compound	space group	method	remark	result	lab value
SSbZn	Pmn21, No. 31	GAM	-	formation enthalpy -0.12 eV atom⁻¹	-
Mg4AuAl	I422	DFT-r2SCAN	-	theoretical density 4.400 g/cm3; mean nearest-neighbor separation 2.792 angstrom; average Au-site bond length (10 nearest neighbors) 2.819 angstrom	-
1T-niobium diselenide	-	vdW-DF-cx	-	atomic volume 21.2 Å^3/atom	NbSe2 (P-6m2): volume 22.24 Å³/atom (diffraction)
MgZnSc4O8	R3m	DFT-PBEsol	doubtful: two programs disagree under PBEsol	directionally averaged hole effective mass (harmonic mean) 8.342 m_0	-
BeCdSSe	Pmn21, No. 31	HLE16	-	directionally averaged hole effective mass (harmonic mean) 0.661 m_0	-
PbCaF4	I41/amd	PET-MAD-S 1.6 (machine-learned potential)	-	modulus of rigidity (Hill average) 29.45 GPa; VRH Young's modulus 78.41 GPa; single-crystal elastic constant C11 127.9 GPa; single-crystal elastic constant C12 57.91 GPa; single-crystal elastic constant C13 51.53 GPa; single-crystal elastic constant C33 120.2 GPa	-
Ag3HfNaS4	P-43m, No. 215	AM05	-	static dielectric constant ε0 7.4	-
CoMo	P4/mmm, No. 123	DFT-r2SCAN	-	DOS near EF (about ±0.2 eV) 0.558 states/eV per atom; average vF 6.011 10⁵ m/s	-
Cs2HgPbS4	C2, No. 5	DFT-PBEsol	doubtful	static dielectric constant ε0 13.9	-
HgMgP4Sn2	I-4, No. 82	DFT-PBEsol	-	minimum optical phonon frequency ω_min at the Γ point (imaginary modes negative) 50.12 cm^-1	-
CdLi2Sb2Zn	R3m, No. 160	PET-MAD-S 1.6 (machine-learned potential)	without LO-TO splitting	highest-frequency Γ mode without LO–TO splitting 301 cm^-1	-
Ge2In2Te7	Fd-3m, No. 227	MACE-MPA-0 (machine-learned potential)	-	minimum optical phonon frequency ω_min at the Γ point (imaginary modes negative) -43.33 cm^-1	-